compound; space group; method; remark; result; experiment
Na₃LiAgCl₃Br₂; Imm2; PBEsol; -; "average high-frequency dielectric constant 3.282; n∞ (orientational average) 1.812"; -
ScIn₃O₆ (scandium indium oxide); R3; PBEsol; -; "average high-frequency dielectric constant 4.833; n∞ (orientational average) 2.198; birefringence n∥ − n⊥ relative to the optic axis -0.069"; -
HfZr3O8; P-4m2; PBEsol; -; average high-frequency dielectric constant 5.455; -
NaLiNb₂O₆ (sodium lithium niobium oxide); R3; LDA; -; "average high-frequency dielectric constant 5.356; n∞ (orientational average) 2.314; birefringence n∥ − n⊥ relative to the optic axis -0.057"; -
Cd₂V₂O₇ (cadmium vanadium oxide); C2/m; PBEsol; -; "average high-frequency dielectric constant 4.765; n∞ (orientational average) 2.183"; -
ScInAlN₃ (scandium indium aluminum nitride); P3m1; LDA; -; "average high-frequency dielectric constant 8.385; n∞ (orientational average) 2.896; birefringence n∥ − n⊥ relative to the optic axis 0.004"; -
Sn₂SiGeO₈; Immm; PBEsol; -; "average high-frequency dielectric constant 4.342; n∞ (orientational average) 2.084"; -
rock-salt NaF; Fm-3m; PBEsol; -; "average high-frequency dielectric constant 1.884; n∞ (orientational average) 1.373; birefringence n∥ − n⊥ relative to the optic axis 0.000"; electronic permittivity 1.74, refractive index 1.327 (298 K)
Li₃AgCl₄ (lithium silver chloride); Pm-3m; PBEsol; -; "average high-frequency dielectric constant 3.662; n∞ (orientational average) 1.914; birefringence n∥ − n⊥ relative to the optic axis 0.000"; -
double perovskite Sr₂LiReO₆; Fm-3m; PBE; -; "average high-frequency dielectric constant 4.883; n∞ (orientational average) 2.210; birefringence n∥ − n⊥ relative to the optic axis 0.000"; -
zinc-blende BP; F-43m; LDA; doubtful; "average high-frequency dielectric constant 9.192; n∞ (orientational average) 3.032"; electronic permittivity 7.8 (300 K), refractive index 3.34 (at 458 nm, 298 K, Brewster angle)
AlB₂N₃; Cmc2₁; PBEsol; -; "average high-frequency dielectric constant 4.756; n∞ (orientational average) 2.181"; -